Calculated properties

| crystal | symmetry | case | expt. | method | remark | result |
|---|---|---|---|---|---|---|
| Ta3Ru4Zn | R-3m | constrained to the V3Ru4Zn lattice | - | r2SCAN+SOC | - | average DOS within approximately ±0.2 eV of the Fermi level 0.270 states/eV per atom |
| Ca2FeTaO6 | P4/mmm | - | - | TPSS | doubtful: it includes the strain energy of another functional's geometry | ΔE_f -2.56 eV atom⁻¹ |
| PtAg2CuAl4 | P3m1 | - | - | DFT-HSE06 | - | theoretical energy band gap 0.00 eV |
| TiNiFe2Ir2Al2 | P-4m2 | - | - | SevenNet-l3i5 (machine-learned potential) | not the ground state | bulk modulus B_0 229 GPa |
| Mg4La4BiSb3O2 | Amm2 | - | - | DFT-r2SCAN | - | lattice constant a 6.387 angstrom; b-axis length 6.387 angstrom; cell length c 16.28 angstrom; calculated density 6.295 g/cm³; mean distance to the closest neighbouring atom 2.610 angstrom |
| Ba4RhAg3 | R-3m | - | - | DFT-HSE06 | - | V/N 32.6 Å^3/atom |
| In3BiTe2 | I4/mmm | - | - | optB88-vdW | - | average DOS within approximately ±0.2 eV of the Fermi level 0.430 states/eV per atom |
| Cs2SnCl2At2 | I4/mmm | at 0.5 GPa | - | DFT-HSE06 | - | lattice constant a 5.619 angstrom; cell length c 19.28 angstrom; calculated density 4.777 g/cm³; mean distance to the closest neighbouring atom 3.196 angstrom; shortest Cs–X distance (X in the first shell) 3.736 angstrom; first-shell Cs bond distance (max.) 4.048 angstrom |
| TiWIrCu | Pm | - | - | DFT-r2SCAN | - | mean first-shell distance at the Ir site 2.765 angstrom |
| RbCoO6Br | P312 | - | - | MACE-MPA-0 (machine-learned potential) | - | isotropic shear modulus μ (Hill approximation) 24.19 GPa; modulus of elasticity (Hill average) 64.07 GPa; elastic tensor component C11 137.8 GPa; elastic tensor component C12 66.85 GPa; elastic tensor component C13 24.56 GPa; elastic tensor component C33 78.09 GPa |
| UAu2 | Cmmm | +1% (001) biaxial strain | - | r2SCAN-L | - | magnetic moment per atom 0.00 μB/atom |
| gallium ferrite (FeGaO3) | P63/mmc | parallel spin alignment | FeGaO3 (orthorhombic Pc2_1n, Pna21): saturation moment per atom = 0.09 μB (ceramic, 5 K, vibrating sample magnetometry) | LDA+U | - | magnetic moment per atom 1.00 μB/atom |
| BaSrIrMg | R3m | - | - | OFR2 | - | average DOS within approximately ±0.2 eV of the Fermi level 0.771 states/eV per atom |
| Ag7Cu | C2/m | - | - | DFT (LDA) | doubtful: it includes the strain energy of another functional's geometry | ΔE_f 0.08 eV atom⁻¹ |
| FrKGaAgCl6 | F-43m | constrained to the FrKScAgCl6 lattice | - | DFT-HSE06 | - | theoretical energy band gap 2.63 eV |
| Yb2O2S | P-3m1 | at 3 GPa | - | DFT-PBEsol | - | bulk modulus B_0 154 GPa |
| HfWO4 | P4/nmm | - | - | AM05 | doubtful: it includes the strain energy of another functional's geometry | ΔE_f -2.45 eV atom⁻¹ |
| KCO2H | Cmcm | +2% (100) biaxial strain | - | DFT-r2SCAN | - | directionally averaged hole effective mass (harmonic mean) 2.399 m_e; median optical transition energy 12.93 eV; elastic strain energy 0.672 meV per atom; mean in-plane normal stress in the tension-positive convention 0.629 GPa |
| LaAgSeSO8 | P3m1 | - | - | DFT-r2SCAN | - | lattice constant a 5.356 angstrom; cell length c 7.612 angstrom; calculated density 4.266 g/cm³; mean distance to the closest neighbouring atom 1.717 angstrom |
| LaPtGeSi | Cmcm | - | - | optB86b-vdW | - | theoretical energy band gap 0.00 eV |
| Ti2Al | Cmcm | - | - | DFT-HSE06 | - | theoretical energy band gap 0.00 eV |
| NaH6PO6 | P212121 | at a pressure of 5 GPa | - | DFT-PBEsol | without LO-TO splitting | maximum zone-center phonon frequency (no LO-TO splitting) 3505 cm-1 |
| Rb4HClBr2 | P2/m | - | - | r2SCAN-L | - | ΔE_f -1.59 eV atom⁻¹ |
| RhNiAl | P3m1 | - | - | DFT-HSE06 | - | theoretical energy band gap 0.00 eV |